Computed values

[HSEsol] Ge3TeSe2 (P3m1): formation energy from the elements = -0.14 eV per atom
[r2SCAN] Ca4V2O9 (P-3c1): mean atomic volume = 12.4 A^3/atom
[r2SCAN] CuAuSn (P6_3/mmc): net magnetization = 0.00 μB/atom
[r2SCAN] Ti32N31 (Pm-3m), no spin: mean atomic volume = 9.6 A^3/atom
[r2SCAN] Al5As3Se3 (Pmm2), (100) surface: γ_surf = 0.69 J/m²
[r2SCAN] CrAlSi (I4mm): crystal density = 4.66 g/cm³, formation energy with respect to competing phases = 90 meV atom⁻¹, atomisation energy per atom = 4.06 eV per atom, DOS at the Fermi level = 0.33 per eV per atom
[r²SCAN+rVV10] AgMg2GaS4 (Pmn2_1): B0 = 65 GPa
[r2SCAN] ZrNbTc (I4mm): B0 = 174 GPa
[r2SCAN] Na2Ti3O7 (disodium trititanate) (P2_1/m): crystal density = 3.46 g/cm³, formation energy with respect to competing phases = 8 meV atom⁻¹, atomisation energy per atom = 6.03 eV per atom [measured: density = 3.425 g/cm³ (298 K)]
[r2SCAN] trigonal lithium metaniobate: calculated minimum direct energy gap = 4.08 eV [measured: smallest direct gap = 4.0 eV (single crystal, 298 K, direct transition)]
[r2SCAN] FeGa3 (iron trigallide) (P4_2/mnm), nitrogen interstitial defect: binding energy of a single interstitial N atom = -1.18 eV, partial atomic volume of a single added N atom = 11.7 Å^3, change in the cell's net magnetic moment due to a single nitrogen interstitial = 1 Bohr magnetons
[r2SCAN] Co3Pb5Ge (C2/m): B0 = 75 GPa
[r2SCAN] Nb8Fe (Fmmm): net magnetization = 0.00 μB/atom
[r2SCAN] CrB-type strontium monogermanide(0 1 0) (remark: on (010), next to Ge and Sr): dissociative adsorption barrier of gas-phase H2 (r2SCAN) = 0.33 eV, r2SCAN dissociative adsorption energy of H2 (adjacent fragments) = 0.01 eV, r²SCAN transition state energy for dissociative chemisorption of H2 = 0.33 eV
[r2SCAN] KPt5(11-20) (P6/mmm): γ_surf = 1.33 J/m²
[DD-r²SCANH with spin-orbit coupling] Sr2PoO (P4/nmm): energy by which the lowest direct gap exceeds the band gap with the DD-r2SCANH functional = 0.02 eV
[r2SCAN] Sr4Ru3O10 (Cmce): mean atomic volume = 12.8 A^3/atom [measured: volume = 12.87 Å³/atom (diffraction)]
[r²SCAN+rVV10] Y4C2Cl5 (C2/m): formation energy from the elements = -1.92 eV per atom
[r²SCAN+rVV10] CaTiO3 (calcium titanium trioxide) (R-3), (11-20) face: γ_surf = 1.14 J/m²
[r2SCAN] NaSnF5 (C2/c): mean atomic volume = 15.4 A^3/atom
[r²SCAN+rVV10] La2C(0001) (R-3m): γ_surf = 0.59 J/m²
[r2SCAN] ZnIn2SnN4 (I-42m): crystal density = 6.71 g/cm³, formation energy with respect to competing phases = 20 meV atom⁻¹, atomisation energy per atom = 3.66 eV per atom
[r2SCAN] wurtzite magnesium selenide(11-20) (remark: on (11−20), next to Mg and Se): dissociative adsorption barrier of gas-phase H2 (r2SCAN) = 1.887 eV, energy barrier for H2 dissociation from the molecularly adsorbed state (r²SCAN) = 2.01 eV, r²SCAN transition state energy for dissociative chemisorption of H2 = 1.89 eV, r2SCAN dissociative adsorption energy of H2 (adjacent fragments) = 1.30 eV
[the study of a defect in HSE06 (with r²SCAN's lattice and size correction)] In6WO12 (R-3), interstitial Br: HSE06 donor ionization energy = 1.82 eV, HSE06 defect acceptor level above the VBM = 1.94 eV, distance of the deepest charge transition level from the closer band edge, calculated with HSE06 = 1.82 eV